Simulation summary

berthierite (FeSb₂S₄) was studied in MS2, where its a-axis length equals 11.182 Å, its length of lattice vector b equals 3.656 Å and its unit-cell parameter c equals 13.678 Å. When FeSb2S4 (Pnma) is measured, a = 11.385, b = 3.765, c = 14.147 Å (orthorhombic berthierite, Pnma setting, powder XRD, on the paper's own axes).

pyrite-type SiP2 [Pa-3] was studied in HSE06+D3, where its E_form equals -0.26 eV/atom.

Within r2SCAN meta-GGA, NaB₁₅ [Imma] is found to have a cell volume per atom of 7.9 Å³/atom. As measured, it has a volume of 7.92 Å³/atom (diffraction).

Within r2SCAN meta-GGA, UN [Fm-3m] (remark: in its own antiferromagnetic order) is found to have a net spin moment of 0.00 μB/atom.

Within BLYP, CuSO4·5H2O [P-1] is found to have an a-axis length of 6.051 Å, a length of lattice vector b of 6.140 Å, a unit-cell parameter c of 11.586 Å, a unit-cell parameter α of 79.44 °, a unit-cell angle β of 81.79 ° and an interaxial angle gamma of 74.76 °. Experimentally, it has a = 5.968, b = 6.096, c = 10.637 Å (single crystal, 100 K, single-crystal X-ray diffraction, on the paper's own axes).

Within B3LYP, BiVO₈Se₂ [P2₁/c] (remark: it relaxed far from the starting structure) is found to have a theoretical minimum direct band gap of 4.59 eV.

Within r2SCAN meta-GGA, PbTaSe2 [P-6m2] is found to have a longitudinal velocity of sound of 3.26 km s⁻¹.

Within DFT (PBEsol), cubic NbC is found to have a net spin moment of 0.00 μB/atom.